Within r²SCAN+rVV10, O3-sodium cobalt oxide(10-14) is found to have a CBM depth below vacuum (semi-local functional) of 2.21 eV and a VBM depth below vacuum (semi-local functional) of 3.99 eV.
Within r²SCAN, Sc3Ga2Ge3 (Cmcm) is found to have a ΔHf of -0.62 eV/atom.
Within the study of adsorption in HSE06+D4 (starting from r²SCAN's structures), NSiZr3(010) (Cmcm) is found to have an OH adsorption energy (HSE06+D4) of -2.675 eV.
Within r²SCAN, the (100) surface of Pd2CuIn (I4/mmm) is found to have a work function φ of 4.40 eV.
A (211)-oriented surface of Co2B (dicobalt boride) (I4/mcm) was studied in PET-MAD, where its adsorption energy of intact CO from a machine-learned potential, with geometries optimized by the same potential equals -2.30 eV.
NNbSc2 (Immm) was studied in r²SCAN, where its surface energy of the easiest face's energetically favored termination at the upper limit of the N chemical potential equals 1.36 J/m^2 and its N-rich-limit work function ϕ of the energetically favoured termination of the easiest-to-form face equals 2.97 eV.
Within r²SCAN, Ir3Nb(111) (Pm-3m) is found to have a work function φ of 5.26 eV.
Within r²SCAN+rVV10, a (110)-oriented surface of LiInSe2 (lithium indium diselenide) (Pna21) is found to have a surface energy per unit area of 0.55 J/m^2.
CrLiMg6O8 (P4/mmm) was studied in HSE, where its ΔHf equals -2.64 eV/atom.
Within r²SCAN, Gd3Ni6Ga2 (Im-3m) (remark: the magnetic order is undecided) is found to have a total magnetic moment per atom of 2.03 Bohr magnetons per atom.
Within RPBE, C2HfTa3(0001) (P-3m1) is found to have a H adsorption energy (RPBE) of -1.21 eV.
A neutral Si vacancy in MnSiF6 (R-3) was studied in r²SCAN, where its vacancy-induced change in total magnetic moment equals 0.01 μ_B.
Within r²SCAN, Ga24In7MnN32(110) (P-43m) is found to have a surface energy per unit area of 1.74 J/m^2.
BaIn2Te4 (Cccm) was studied in r²SCAN+rVV10, where its ρ equals 5.49 g/cm3, its E_hull (compound itself excluded from the hull) equals -55 meV/atom and its E_coh equals 3.44 eV/atom.
Ni2Sc3(12-32) (R-3) (treated as non-magnetic) was studied in r²SCAN, where its surface energy per unit area equals 1.45 J/m^2.
AgCoSc2Sn2(001) (Pmc21) was studied in r²SCAN+rVV10, where its surface energy per unit area equals 1.47 J/m^2.
Mg3Se2Te (Cc) was studied in HSE, where its computed electronic band gap equals 3.25 eV.
Measurements on HgGa2Se4 (I-4) find a band gap of 1.95 eV (300 K, unpolarized, optical absorption). defect chalcopyrite HgGa2Se4 (I-4) was studied in HSE, where its computed electronic band gap equals 1.90 eV.
Within r²SCAN+rVV10, chalcopyrite CdSb2Sn(103) is found to have a surface energy per unit area of 0.61 J/m^2.
Gd2MgPtO6 (P21/c) was studied in r²SCAN, where its ρ equals 8.90 g/cm3, its E_hull (compound itself excluded from the hull) equals 0 meV/atom and its E_coh equals 5.96 eV/atom.
FePd2 (P-3m1) was studied in r²SCAN, where its compression modulus equals 176 GPa.
Within GGA-PBEsol, C4N3Zr8 (C2/m) is found to have a compression modulus of 226 GPa.
Within r²SCAN+rVV10, Cd30OSe6Te24 (Cm) (treated as non-magnetic) is found to have a ΔHf of -0.54 eV/atom.
In experiments on Mo2C (Pbcn), the bulk modulus is 307 GPa (by high-pressure x-ray diffraction). orthorhombic dimolybdenum carbide was studied in r²SCAN, where its compression modulus equals 308 GPa.
Within HSE, BeO2Zn (Pna21) is found to have a computed lowest direct bandgap of 4.80 eV.
Within r²SCAN, Ga2OY4(10-1) (P21/m) is found to have a surface energy per unit area of 0.98 J/m^2.
Ir2Pd (Immm) was studied in r²SCAN, where its ΔHf equals 0.12 eV/atom.
Within r²SCAN+rVV10, F6O2PSb(011) (P-1) is found to have a surface energy per unit area of 0.15 J/m^2.
Hf3Sn(041) (Cmcm) was studied in r²SCAN+rVV10, where its surface energy per unit area equals 1.87 J/m^2.
Within r²SCAN, C2Cr3Ga (P63/mmc) is found to have an atomic volume of 10.9 A^3/atom.
2-manganese tetraphosphide was studied in r²SCAN, where its shear modulus equals 125 GPa and its E equals 291 GPa.
Within r²SCAN, B16Pt15Ru (Cm) is found to have a ΔHf of -0.18 eV/atom.